DFT results

Crystal; Symmetry; Case; Method; Remark; Result; experiment
trigonal B3 Be12 C9 Ge1 N3 Si8; #157; H_{i}; the study of a defect (r2SCAN, against HSE06's band edges); -; defect's formation energy in mid-gap, under the growth that favours it 2.01 eV; -
orthorhombic Lu1 Ni1; #62; -; r2SCAN; -; formation energy -0.45 eV per atom; formation enthalpy = -94.59 kJ/mol (powder, high-temperature direct synthesis calorimetry)
rhombohedral Ca3 Pd2; #148; -; r2SCAN; -; "shear modulus 20 GPa; Young's modulus 51 GPa"; -
orthorhombic Gd1 H2 Li1 O1; #62; (101) face; r2SCAN; -; surface energy 0.89 J/m²; -
orthorhombic Nb1 Te4 W1; #31; -; r2SCAN+rVV10; -; volume 26.1 Å³ per atom; -
Ba2Sc4Os2SnGe; Pmma; -; r2SCAN; -; "shear modulus 32 GPa; Young's modulus 79 GPa"; -
hexagonal lithium cadmium borate; -; -; r2SCAN; -; volume 10.8 Å³ per atom; volume = 10.83 Å³/atom (diffraction)
triclinic Cu3 O8 Ta2; #2; (112) face; PBEsol; -; surface energy 0.72 J/m²; -
rhombohedral As7 Cd1 Na1 O18; #160; (01-15) face; r2SCAN+rVV10; may be polar; surface energy 1.01 J/m²; -
orthorhombic Al1 Gd3 O6; #36; -; HSE06; -; calculated band gap 5.81 eV; -
LiAlSi2N4; Pc; -; HSE06; -; calculated band gap 6.02 eV; -
tetragonal Ca1 Ho2 Mg1 Se4; #139; -; r2SCAN; -; "shear modulus 42 GPa; Young's modulus 106 GPa"; -
monoclinic Al1 C23 N1 Si23; #8; -; r2SCAN; -; "density 3.23 g/cm³; cohesive energy 6.39 eV/atom"; -
NiPt2; P-3m1; -; PBEsol; -; volume 13.7 Å³ per atom; -
ScRu2Al2; I4/mmm; -; r2SCAN; -; calculated band gap 0.00 eV; -
monoclinic Pd5 Ti2; #15; (111) face; r2SCAN; -; work function 4.55 eV; -
orthorhombic Nb1 Rb1 Se2; #62; -; r2SCAN+rVV10; -; magnetic moment 0.00 μB per atom; -
tetragonal Ge1 Sb1 Ta5 W17; #107; -; r2SCAN; -; "mean surface energy of the equilibrium shape 0.71 J/m²; share of the equilibrium shape on its main form of face 84 %; flatness of the equilibrium shape 10.17; elongation of the equilibrium shape 1; sphericity of the equilibrium shape 0.44"; -
rhombohedral O56 Pt1 Sc16 Si15; #166; -; r2SCAN; -; magnetic moment 0.00 μB per atom; -
cubic Al2 Ca1 Cu3 O12 Ta2; #201; -; r2SCAN; -; calculated least direct gap 1.62 eV; -
monoclinic As1 Cl1 Se1; #14; -; r2SCAN+rVV10; -; "density 3.72 g/cm³; energy above competing phases 39 meV/atom; cohesive energy 2.80 eV/atom"; -
monoclinic Ba4 P2 S1; #9; -; r2SCAN+rVV10; -; volume 32.4 Å³ per atom; -
orthorhombic Ag2 Cd1 Se2 Sn1 Te2; #42; -; the study of doping limits (r2SCAN+rVV10, against HSE06's band edges); -; "n-type doping limit below the conduction-band bottom 0.01 eV; p-type doping limit above the valence-band top 0.01 eV"; -
tetragonal Al12 Cs3 N10 O4; #111; -; r2SCAN+rVV10; -; magnetic moment 0.02 μB per atom; -
KBeP; P63/mmc; (0001) surface; r2SCAN; may be polar; surface energy 1.17 J/m²; -
orthorhombic Al3 Cu1 Na2 Si3; #44; -; r2SCAN; -; bulk modulus 53 GPa; -
Zr3SiC; Cmcm; dilute Cu solute; r2SCAN; -; "heat of solution of Cu 0.19 eV; heat of solution of Cu at saturation 0.33 eV; change of volume by one atom of Cu 0.3 Å³; excess of the heat at saturation over that from the element 0.14 eV"; -
Ni(IO3)2; P3; -; r2SCAN; -; "largest atomic moment 1.65 μB; magnetisation 0.00 T; lead of parallel spins over the best other order -1 meV per magnetic atom"; -
hexagonal Nb1 Po2; #194; -; r2SCAN+rVV10; -; "density 9.37 g/cm³; energy above competing phases 22 meV/atom; cohesive energy 4.12 eV/atom"; -
tetragonal Au4 Hf3 Sn4; #121; -; HSE06; -; "calculated least direct gap 1.28 eV; calculated band gap with spin-orbit coupling 0.60 eV"; -
hexagonal B1 In2 O12 P3; #176; -; r2SCAN; -; volume 12.6 Å³ per atom; volume = 12.42 Å³/atom (293 K, diffraction)
orthorhombic SrIn2O4 (strontium indate); #62; -; derived from HSE06, and from the study of self-trapping (r2SCAN, with the carrier's self-interaction removed), with any spin-orbit correction; -; calculated band gap, with any spin-orbit shift, less the depth of the self-trapped hole's level 2.16 eV; -